DFT results

Task: estimate the HSE06+D3(BJ) result for C28H18N2O2 (#14).
Answer: theoretical minimum direct band gap 1.145 eV
As measured, C28H18N2O2 (P21/c) has an optical gap of 1.7 eV (film, UV-vis absorption edge).

Q: What does HSE06@PBE give for PbTaNO2 (P4/mmm)?
A: The theoretical minimum direct band gap is 1.450 eV.

Q: What does hybrid DFT (HSE06) give for SrO2 (strontium peroxide) (#62) (+1.5% biaxial strain parallel to (010))?
A: The theoretical minimum direct band gap is 4.758 eV.

Task: estimate the vdW-DF3-opt1 result for SnPt4S3Se7 (P3m1) (remark: doubtful: the gap is so narrow that the bands may be crossed or inverted).
Answer: theoretical minimum direct band gap 0.564 eV

Q: What does HSE06+D3 give for Se2S (#4) (remark: doubtful: it relaxed to a cell whose proportions differ from the given one's by over 8%)?
A: The theoretical minimum direct band gap is 2.618 eV and the m_h* (harmonic average over directions) is 1.131 m₀.

Q: What does HSE06+D3(BJ) give for C14H4S12 (#2) ((010) in-plane biaxial strain of +2.4%, no out-of-plane cell relaxation)?
A: The theoretical minimum direct band gap is 2.075 eV.

Q: What does DFT (r2SCAN) give for Cd2SeTe (P3m1) (+2% biaxial strain in the (11-20) plane)?
A: The theoretical minimum direct band gap is 0.421 eV.

Q: What does ωB97X give for Sn3Br4I2 (#164) ((0001) in-plane biaxial strain of +2%, no out-of-plane cell relaxation)?
A: The theoretical minimum direct band gap is 6.620 eV.